First-principles data

With GGA-PBE, we obtain for CuPt-ordered GaAlAs2 in R3m a mean atomic volume of 23.8 Å^3/atom.

With HSE, we obtain for ordered Mg₀.₅Cd₀.₂₅Zn₀.₂₅O in No. 123 (-3% (001) biaxial strain) a calculated electronic band gap of 1.71 eV.

With GGA-PBE, we obtain for HfTi2VO8 in Pmmm (+1% uniaxial strain along [001]) (remark: doubtful: the average over energy may be far from the value at the Fermi level itself, and can even change the other way) a mean density of states in a window of roughly ±0.4 eV centred on E_F of 0.250 states/eV per atom.

With PET-OMat-S (machine-learned potential), we obtain for Al₂GaCo₂Pt in No. 65 a formation energy of -0.56 eV/atom.

With GGA-PBEsol, we obtain for CGe₂Si₇ in No. 160 a density of 3.171 g/cm³, a mean nearest-neighbour distance of 2.230 Å, a unit-cell parameter a of 3.732 Å, a c-axis length of 46.08 Å and a ⟨d⟩ from the C site to its 4 NNs of 2.143 Å.

Calculations on a 2D slab of Bi₂SnTe₄ with HSE03 yield a calculated lowest direct bandgap of 1.083 eV.

With GGA-PBE, we obtain for CuNiCo in No. 44 (remark: doubtful: it includes the strain energy of another functional's geometry) a formation energy of 0.11 eV/atom.

With GGA-PBEsol, we obtain for YAg2ScH8 in I-4 a density of 5.026 g/cm³, a mean nearest-neighbour distance of 1.885 Å, a unit-cell parameter a of 4.770 Å, a c-axis length of 10.39 Å and a ⟨d⟩ from the Sc site to its 4 NNs of 2.010 Å.

With GGA-PBE, we obtain for cubic sodium selenoantimonate (-1.2% (001) biaxial strain) a frequency of the lowest Γ-point optical mode (negative values denote imaginary frequencies) of 58.64 cm⁻¹.

Calculations on Li₂H₂OTe in No. 6 with GGA-PBEsol yield a calculated lowest direct bandgap of 0.704 eV.

With r²SCAN, we obtain for Y₂OTe₂ in No. 187 (-2% [0001] uniaxial strain) a mean atomic volume of 27.4 Å^3/atom.

Calculations on Zn₁₇Lu₂ in No. 166 with GGA-PBEsol yield a unit-cell parameter a of 8.750 Å, a c-axis length of 12.83 Å, a density of 8.560 g/cm³, a mean nearest-neighbour distance of 2.566 Å, a minimum first-shell distance around Zn of 2.483 Å and a longest Zn bond length in the first coordination shell of 3.078 Å. Experimentally, Zn17Lu2 (R-3m) has a = 8.922, c = 13.102 Å (diffraction).

With GGA-PBE, we obtain for PbRu3O8 in Cmmm (-1% biaxial strain in the (001) plane) a mean atomic volume of 11.5 Å^3/atom.

With r²SCAN, we obtain for Ga₂Zn₃Pt₃ in No. 25 (remark: doubtful: it includes the strain energy of another functional's geometry) a formation energy of -0.40 eV/atom.

Calculations on Zn₃BeS₄ in No. 156 with GGA-PBEsol yield a directional harmonic mean hole mass ⟨1/m_h*⟩⁻¹ of 0.475 m₀, a G_Hill of 37.59 GPa, a Hill Young's modulus E_H of 97.79 GPa, an elastic stiffness coefficient c11 of 130.9 GPa and an elastic stiffness coefficient c12 of 58.79 GPa.

With r2SCAN+D3(BJ), we obtain for a 2D slab of Sb₂SeTe₂ (uniaxial strain ε_xx = +0.75%, x ∥ shortest lattice vector) (remark: doubtful) an E_vac − E_VBM of 5.12 eV.